Compound	Symmetry	Case	Method	Average volume per atom [Å^3/atom]	lab value
Sc₃MgN	Pm3̄m, no. 221	-	r2SCAN+rVV10	18.3	-
Cu₃AuAl	P2₁3, no. 198	-	r²SCAN	13.7	-
Ag₂CuNbTe₄	P4̄2m, no. 111	-	r²SCAN	30.8	-
Sc₄WC₄Te	R3̄m, no. 166	-	r²SCAN	14.1	-
Co₃BeGe₂	Amm2, no. 38	-	r²SCAN	12.9	-
Ba₇LaCo₃FeMo₄O₂₄	R3m, no. 160	-	r²SCAN	13.0	-
ordered Ga₀.₅Al₀.₅Te	P6₃mc, no. 186	-	HSE06+D3	28.9	-
KZnAs	P4/nmm, no. 129	-	r²SCAN	24.2	KZnAs (P63/mmc): volume 26.43 Å³/atom (diffraction)
Fe9B2As4	I-42m	-	r²SCAN	11.9	-
LuIr₃Ge₂	Imma, no. 74	-	LDA	16.2	-
β-Al₂Te₃	P2₁/c, no. 14	-	r2SCAN+D4	33.6	-
Hf₂BN	P6₃/mmc, no. 194	-	r²SCAN	12.4	-
Se4O7	P21	-	r2SCAN+rVV10	15.1	-
TiSi2	Cmmm	-	r²SCAN	14.6	TiSi2 (Fddd): volume 14.14 Å³/atom (diffraction)
Sr3Ge2As4	P-1	-	PBEsol	26.8	Sr3Ge2As4 (P21/c): volume 27.21 Å³/atom (diffraction)
TiTa₆V₁₂WS₃₈	P1, no. 1	-	r²SCAN	19.4	-
GaAl₄Se₈	F4̄3m, no. 216	-	r2SCAN+rVV10	21.6	-
RbInAsTe	Cmcm, no. 63	-	r2SCAN+rVV10	37.5	-
BeGaSiBN₄	I4̄, no. 82	-	r²SCAN	8.3	-
Ta₂WO₈	Cmmm, no. 65	-	r²SCAN	11.8	-
NiSi	Cmcm, no. 63	-	r²SCAN	12.2	NiSi (Pnma): volume 12.09 Å³/atom (diffraction)
Sn2O3	R-3	-	HSE06	18.8	-
SrHf₈C₂N₈	P2₁/m, no. 11	-	r²SCAN	13.5	-
Ta₂N	P3̄m1, no. 164	non-spin-polarized	r²SCAN	13.3	-
LuAP (LuAlO₃)	-	-	PBE0	9.9	-
Li₂₄NiZn₇P₄	P3m1, no. 156	-	PBEsol	13.5	-
fergusonite LuNbO4	C2/c	-	r²SCAN	11.9	-
Ac₅Si₃	I4/mcm, no. 140	-	r²SCAN	32.4	-
Li3Zr12O8N8	P2/m	-	r²SCAN	11.9	-
GeO₂	P2/m, no. 10	-	r²SCAN	9.7	GeO2 (P42/mnm): volume 9.22 Å³/atom (diffraction)
Ta29AsN50	Cm	-	r²SCAN	12.8	-
Hf₃Sb₂	I4/mmm, no. 139	-	r²SCAN	22.9	-